With HSE06, we obtain for the (10-10) surface of CdZnSeS (space group P3m1) (ending in CdSe over ZnS, from the bulk band edges) an ionization energy of 6.31 eV. Calculations on the CaBiCuS3(10-1) surface (space group P2_1/m) (terminated by Ca over S, from the bulk band edges) with HSE06 yield an ionization energy of 3.90 eV. Calculations on the Ba2NdRuO6(100) surface (space group C2/m) (terminated by 2 O over NdRu, from the bulk band edges) with HSE06 (remark: 4f levels left out) yield an ionization energy of 5.48 eV. With HSE06, we obtain for the (010) surface of Co3Cr4(PO4)6 (space group P-1) (ending in O (out of CrO3) over CrO2 (out of CrO3) and P, from the bulk band edges) an ionization energy of 7.55 eV. Calculations on the MgAl2Se4(0001) surface (space group R-3m) (terminated by Se over Al, from the bulk band edges) with r2SCAN+rVV10 yield an ionization energy of 5.19 eV. With HSE06, we obtain for the KHgSbS3(111) surface (space group C2/c) (terminated by S over Hg, from the bulk band edges) an ionization energy of 5.24 eV. With HSE06, we obtain for the Dy2ZrS5(001) surface (space group Pnma) (terminated by S over 3 S, from the bulk band edges) (remark: 4f levels left out) an ionization energy of 6.62 eV. Calculations on the RbBaMnO4(210) surface (space group Pnma) (terminated by O over O, from the bulk band edges) with HSE06 yield an ionization energy of 5.97 eV. Calculations on the SrNdCuS3(100) surface (space group Pnma) (terminated by S over Nd and S, from the bulk band edges) with r2SCAN (remark: 4f levels left out) yield an ionization energy of 5.17 eV. Calculations on the (100) surface of K2V3O8 (space group P4bm) (ending in K over O and VO, from the bulk band edges) with HSE06 yield an ionization energy of 6.18 eV. With r2SCAN, we obtain for the AgCu2PS4(112) surface (space group I-42m) (terminated by S over AgCu2P, from the bulk band edges) an ionization energy of 5.83 eV. With HSE06, we obtain for the Ba3CdTa2O9(01-12) surface (space group P-3m1) (terminated by a half-occupied layer of O over BaTa, from the bulk band edges) an ionization energy of 6.50 eV. With r2SCAN, we obtain for the (11-20) surface of CaP (space group P-62m) (ending in Ca over 2 Ca and 6 P, from the bulk band edges) (remark: The ionisation energy lies outside the usual range, so it may be wrong) an ionization energy of 1.73 eV. Calculations on the (100) surface of Tl2Te3 (space group C2/c) (ending in half a plane of Te over Tl, from the bulk band edges) with r2SCAN+rVV10 yield an ionization energy of 4.65 eV. Calculations on the TlBi2Cl7(10-1) surface (space group P-1) (terminated by Cl over Cl and 3 Cl, from the bulk band edges) with r2SCAN+rVV10 yield an ionization energy of 7.49 eV. With r2SCAN, we obtain for the Nb2RuPtSn2(101) surface (space group I-42d) (terminated by Pt over NbSn and Ru, from the bulk band edges) an ionization energy of 4.77 eV. With HSE06, we obtain for the alpha-Ba2P2O7(001) surface (terminated by Ba over 2 O, from the bulk band edges) an ionization energy of 6.52 eV. Calculations on the BaAl4Sb2O12(101) surface (space group I4/m) (terminated by Al over 2 O, from the bulk band edges) with HSE06 yield an ionization energy of 7.11 eV. Calculations on the ordered In0.5Al0.5As(11-20) surface (space group R3m) (terminated by InAlAs2 over InAlAs2, from the bulk band edges) with HSE06 yield an ionization energy of 5.27 eV. With r2SCAN+rVV10, we obtain for the (001) surface of C12H16AgClN4O6 (space group P-421c) (ending in 2 H over 2 H (out of H2O2), 2 C (out of C2N2), 2 H, C2O (out of C4O), half a plane of H, 2 C (out of C4O), 2 N (out of C2N2), 2 O (out of H2O2) and AgCl, from the bulk band edges) an ionization energy of 4.54 eV. With HSE06, we obtain for the (001) surface of LaSc3(BO3)4 (space group C2/c) (ending in O over O and B, from the bulk band edges) an ionization energy of 7.90 eV. With HSE06, we obtain for the cubic perovskite SrSnO3(100) surface (terminated by SrO over SnO2, from the bulk band edges) an ionization energy of 5.46 eV. Experimentally, SrSnO3 (Pnma) has an ionisation energy of 7.923 eV (film, 11 nm, in situ UPS). Calculations on the stannite Ag2CdSnS4(103) surface (terminated by S over Sn, from the bulk band edges) with HSE06 yield an ionization energy of 6.25 eV. Calculations on the tetragonal LaOF(101) surface (terminated by OF over La, from the bulk band edges) with r2SCAN yield an ionization energy of 5.97 eV. Calculations on the (10-10) surface of Al4SiC4 (space group P63mc) (ending in Al3C2 over Al2Si2C4, from the bulk band edges) with r2SCAN yield an ionization energy of 4.56 eV. Calculations on the CsPO2S(001) surface (space group P-1) (terminated by S over Cs, from the bulk band edges) with HSE06 yield an ionization energy of 6.29 eV. Calculations on the YCrO4F(100) surface (space group C2/m) (terminated by O over F and Cr, from the bulk band edges) with r2SCAN yield an ionization energy of 9.56 eV. Calculations on the Rb2PdH4(101) surface (space group P4_2/mnm) (terminated by Rb over 2 H, from the bulk band edges) with r2SCAN yield an ionization energy of 4.29 eV. With r2SCAN+rVV10, we obtain for the ordered Sn0.125Ge0.875Te(01-15) surface (space group R3m) (terminated by 4 Te over 3 Ge, from the bulk band edges) an ionization energy of 4.41 eV. With r2SCAN+rVV10, we obtain for the (221) surface of cubic CsGeBr3 (space group Pm-3m) (ending in GeBr2 over CsBr, from the bulk band edges) an ionization energy of 4.65 eV. With HSE06, we obtain for the Cu2ZnGeSe2S2(100) surface (space group Fmm2) (terminated by a half-occupied layer of Cu2S2 over ZnGeSe2, from the bulk band edges) an ionization energy of 5.93 eV. Calculations on the (100) surface of Ge2SiO6 (space group C2/c) (ending in half a plane of Ge2O2 over 2 O, from the bulk band edges) with HSE06 yield an ionization energy of 8.86 eV.